Mg₄Pd₅Cu(101) surface (P4/mmm), slab thickness = 12.3 Å by HSE12 (remark: doubtful: it includes the strain energy of another functional's geometry) → surface energy per unit area 1.52 J/m2
In₃AlAsSb₃ (P3m1) by BEEF-vdW → electronic DOS in a window of about ±0.4 eV centered on the Fermi energy 0.076 states/eV per atom
Ba₂P (Fd3̄m) by r²SCAN+SOC → cell volume per atom 50.0 Å³ per atom
Ba₂BiTaO₆ (R3̄), barium-site hafnium (HfBa), 1-in-8 replacement by DFT (PBEsol) → ⟨d_NN⟩ (dopant site, 3-fold coordination) 2.096 Å, change in cell volume per atom 0.406 %
MgAg₂Cu(100) surface (I4̄m2), slab thickness = 3.9 Å by hybrid DFT (HSE06) → calculated band-gap energy 0.00 eV
RhCo₃Sb₁₂ (R3̄), antimony-site lead (PbSb) (next to 1 Co, 1 Rh and 2 Sb), 1-in-24 replacement by rVV10 (remark: doubtful: it includes the strain energy of another functional's geometry) → substitution energy E_sub 0.72 eV
stannite Cu₂CdGeTe₄ by DFT (r2SCAN) → lattice constant a 6.183 Å, unit-cell parameter c 12.00 Å; vs lab value: a = 6.13 Å
NbNiGe(100) surface (Pnma), slab thickness = 12.5 Å by DFT (PBEsol) → workfunction 4.80 eV
CoPd₄Ni₃ (P3m1) by DFT (PBEsol) → total magnetic moment per atom 0.58 μ_B/atom
SrLaCuSe₃(010) surface (P2₁/m), slab thickness = 6.2 Å by hybrid DFT (HSE06) → average distance from each atom to its closest neighbor 2.647 Å, slab thickness d between the centres of the outermost atoms 5.398 Å, shortest interatomic contact 2.380 Å
Cr3Si-type trimolybdenum silicide by DFT (LDA) → electronic DOS in a window of about ±0.4 eV centered on the Fermi energy 0.478 states/eV per atom
Ag₄Sn₂Se₅ (R3̄m) by DFT (r2SCAN) → cell volume per atom 25.3 Å³ per atom
Pb₈Sn₂Se₅Te₅ (P1), selenium-site sulfur (SSe) (site 3 of 5), 1-in-10 replacement by r²SCANh → calculated widest band gap in the vicinity of the Fermi level 0.851 eV, calculated electronic gap between occupied and empty levels 0.851 eV
Cr3Si-type V₃Au by DFT (PBEsol) (remark: doubtful: the cells may be in different spin or electronic states, so their differences needn't come from the stated change) → electronic DOS in a window of about ±0.4 eV centered on the Fermi energy 1.397 states/eV per atom
Ru₂ZnO₆(101) surface (P4₂/mnm), slab thickness = 8.1 Å by hybrid DFT (HSE06) (remark: doubtful) → calculated band-gap energy 0.39 eV
SrRuP₂O₈ (C2/m) by DFT (r2SCAN) → lattice constant a 7.956 Å, unit cell dimension b 5.231 Å, unit-cell parameter c 7.415 Å, conventional unit-cell parameter β 94.18 °
Sn2GeS2Se4, Bi substituting for Sn in a sheet, 7.14% Bi by HISS → E_vac − E_CBM 6.04 eV
MgTiAu₄, (010) slab, ~9 Å thick ({001} of the parent tetragonal lattice) by vdW-DF-cx → electronic DOS in a window of about ±0.2 eV centered on the Fermi energy 0.831 states/eV per atom
BaSr₂Ti₃O₉ (P4/mmm), neutral missing oxygen atom (VO) (site 4 of 4), supercell size: 30 atoms by DFT (PBEsol) (remark: doubtful: the moment doesn't fit the electron count, so bands are partly filled on this k-mesh) → calculated widest band gap in the vicinity of the Fermi level 1.488 eV, calculated electronic gap between occupied and empty levels 0.000 eV
Co4N (Pm-3m), Cd substituting for Co (12-fold site), 1 in 32 by DFT (PBEsol) → electronic DOS in a window of about ±0.4 eV centered on the Fermi energy 1.141 states/eV per atom, spin polarization near the Fermi level -64.78 %, largest single-site spin moment (m_max) 1.970 Bohr magnetons
Mg₂NiAg (Fm3̄m), silver-site copper (CuAg), 1-in-8 replacement by DFT (r2SCAN) → electronic DOS in a window of about ±0.4 eV centered on the Fermi energy 0.410 states/eV per atom
V₂ZnN(112̄0) surface (R3̄m), slab thickness = 5.7 Å by optB88-vdW → electronic DOS in a window of about ±0.2 eV centered on the Fermi energy 0.892 states/eV per atom
CaZrP₂ (R3m) by DFT (r2SCAN) → electronic DOS in a window of about ±0.2 eV centered on the Fermi energy 0.149 states/eV per atom
CdTiTeO₆ (P312) by MACE-MPA-0+D3(BJ) (machine-learned potential) (remark: without LO-TO splitting) → highest Γ-point phonon frequency 679 cm-1